Bi2O2Se in I4/mmm (+1.2% shear strain between [100] and [001]) was studied in SCAN, where its energy relative to the unstrained cell equals 0.074 meV/atom and its shear stress equals 0.124 GPa.
Within DFT-r2SCAN, PtPdCuSn in I-4m2 is found to have a density of states within about 0.2 eV of the Fermi level of 0.336 states/eV per atom, a mean Fermi velocity of 8.038 10⁵ m/s, a Drude plasma energy (mean over directions) of 6.741 eV, a Drude plasma energy (in the basal plane) of 5.710 eV, a Drude plasma energy (along c) of 8.432 eV and a resistivity times mean free path, ρλ (mean over directions) of 10.83 10⁻¹⁶ Ω m².
ordered Sc0.875In0.125N in P4/mmm was studied in PET-OMAD-S (machine-learned potential), where its formation energy equals -1.8 eV per atom.
Within HSE06+D3(BJ), ordered Al0.25Ga0.75SeF in P3m1 is found to have a lowest optical phonon at the zone centre (negative if imaginary) of 60.49 cm⁻¹.
Within DFT (LDA), InB4P5 in Imm2 is found to have a density of states within about 0.2 eV of the Fermi level of 0.120 states/eV per atom.
Within RS-DDH, NaRbTe in F-43m is found to have a calculated band gap of 3.3 eV.
GaB3P2Sb2 in Cmm2 was studied in M06-SX, where its calculated band gap equals 0.0 eV.
Within DFT-PBEsol, Mg2ZnIn in Cmmm is found to have a volume of 20 Å³ per atom.
Within DFT-r2SCAN, rock salt magnesium selenide (-0.75% axial strain in the [111] direction) is found to have a volume of 20 Å³ per atom.
Within DFT-PBEsol, Sc3AlN4 in Amm2 is found to have a volume of 14 Å³ per atom.
K2CdSnS4 in I-42m was studied in TASK, where its hole mass (harmonic mean over directions) equals 1.266 m_e.
Within CHGNet 0.3.0 (machine-learned potential), ζ′-Au5Sn (+1.5% axial strain in the [0001] direction) is found to have a volume of 19 Å³ per atom. In the lab, unstrained Au5Sn (R32) shows a volume of 17.88 Å³/atom (diffraction).
Ni5PtCu4Ga2 in C2/m was studied in MACE-MPA-0 (machine-learned potential), where its formation energy equals -0.2 eV per atom.
AgNa2LaI6 in R3 was studied in DFT-PBEsol, where its volume equals 38 Å³ per atom.
Ta2WIr in Fm-3m was studied in AM05, where its lowest optical phonon at the zone centre (negative if imaginary) equals 141.3 cm⁻¹.
Within EAM (force field), Co4CuAgAl4 in Pm (remark: doubtful: it relaxed to a cell whose proportions differ from the given one's by over 8%) is found to have a volume of 14 Å³ per atom.
InB4N5 in Imm2 (under an applied pressure of 1.5 GPa) was studied in DFT-r2SCAN, where its calculated smallest direct gap equals 2.656 eV.
Within HISS+SOC, Y2SiMoO8 in I-4 (+1.2% biaxial strain in the (001) plane) is found to have a calculated smallest direct gap of 4.505 eV.
Within DFT-PBEsol, CsSrH2F in P4/mmm is found to have a volume of 22 Å³ per atom.
magnesium sulfide in P4_2/mnm was studied in PET-MAD-S 1.6+D3(BJ) (machine-learned potential), where its volume equals 23 Å³ per atom. Experimentally, MgS (Fm-3m) has a volume of 17.61 Å³/atom (diffraction).
Within r2SCAN+rVV10, TiTe2 in I4/mmm is found to have a formation energy of -0.3 eV per atom. In the lab, TiTe2 (P-3m1) shows a formation enthalpy of -50.9 kcal/mol.
Within DFT-HSE06, Hf3NbCN3 in P3m1 (constrained to the Hf3ZrCN3 lattice) is found to have a calculated band gap of 0.0 eV.
Within MACE-MPA-0 (machine-learned potential), Cu2GaScS4 in I-42m (remark: without LO-TO splitting) is found to have a highest zone-center phonon frequency of 331 cm⁻¹.
Within DFT-HSE06, SrSiSn3 in Fmm2 (remark: doubtful: it includes the strain energy of another functional's geometry) is found to have a formation energy of -0.1 eV per atom.
MnP-type nickel monosilicide in Pnma was studied in rev-vdW-DF2, where its volume equals 12 Å³ per atom. As measured, it has a volume of 12.09 Å³/atom (diffraction).
Mg4Bi2AsPO12 in Amm2 (under an applied pressure of 6 GPa) was studied in M06-SX, where its calculated band gap equals 5.5 eV.
MgSc3Ru2 in P4/mmm was studied in PBEsol+SOC, where its calculated band gap equals 0.0 eV.
Mg2Zn3S3Te2 in R3m (+1% uniaxial strain along [1-100]) was studied in AM05, where its volume equals 25 Å³ per atom.
Within B1WC, ordered Hg0.5Zn0.5S0.75Se0.25 in R3m is found to have a calculated band gap of 1.1 eV.
Sn4Pb2SiC in I-4 was studied in MS2 (remark: doubtful: it includes the strain energy of another functional's geometry), where its energy of mixing from Sn2PbSi and Sn2PbC in the I-42d structure equals 2.728 meV/atom.
Within DFT-r2SCAN, ScGaO3 in C2/m (remark: doubtful) is found to have a hole mass (harmonic mean over directions) of 1.878 m_e.
β-cristobalite silica in I-42d (+4.5% equibiaxial strain in (110)) was studied in optB88-vdW, where its energy relative to the unstrained cell equals 15.27 meV/atom and its mean in-plane stress, positive in tension equals 3.849 GPa.